Calculated properties

## Cu7Pt5 (space group Cm)
EAM (force field) results
volume: 13 Å³ per atom

## Ba3Ge4 (space group Cmmm), -0.5% biaxial strain in the (001) plane
GGA-PBEsol results
volume: 30 Å³ per atom
expt.: unstrained Ba3Ge4 (Cmmm): volume = 31.12 Å³/atom (diffraction)

## L12 Pt3Hf (space group Pm-3m)
GGA-PBEsol results
volume: 16 Å³ per atom
expt.: Pt3Hf (P63/mmc): volume = 15.83 Å³/atom (diffraction)

## VAl3C2P2 (space group P-3m1)
GGA-PBEsol results
volume: 12 Å³ per atom

## SrCs2S2O8 (space group R-3m)
r²SCAN results
volume: 17 Å³ per atom

## HgRuBa2N (space group P4/mmm)
HSE06 results
volume: 26 Å³ per atom

## ScPt5 (space group P6/mmm)
PET-OMat-S (machine-learned potential) results
volume: 18 Å³ per atom

## C5FeO5 (space group C2/c), -1% biaxial strain in the (001) plane
r2SCAN+rVV10 results
volume: 15 Å³ per atom
expt.: unstrained C5FeO5 (C2/c): volume = 16.01 Å³/atom (diffraction)

## Te (space group R-3), at 2 GPa
GGA-PBEsol results
volume: 31 Å³ per atom
expt.: Te (P3121) at ambient pressure: volume = 33.99 Å³/atom (diffraction)

## RhZrHf4 (space group P4/mmm), -0.5% uniaxial strain along [001]
GGA-PBEsol results
volume: 20 Å³ per atom

## Sn2CuAu2Ni3 (space group Pm), +1.2% uniaxial strain along [100]
r²SCAN results
volume: 15 Å³ per atom

## Co7Ni5 (space group Pmm2), +1% uniaxial strain along [001]
HSE06 results
remark: doubtful: the cell isn't fully relaxed
volume: 12 Å³ per atom

## C2I4O2Pt2 (space group C2/c), at 1 GPa
r2SCAN+D3(BJ) results
volume: 27 Å³ per atom

## PdRu3Sc4 (space group Cmmm)
r²SCAN results
volume: 17 Å³ per atom

## InSc2N (space group R-3m), -1% uniaxial strain along [0001]
SevenNet-0 (machine-learned potential) results
volume: 17 Å³ per atom

## As2SSe2 (space group C2/m), at 0.5 GPa
rev-vdW-DF2 results
volume: 23 Å³ per atom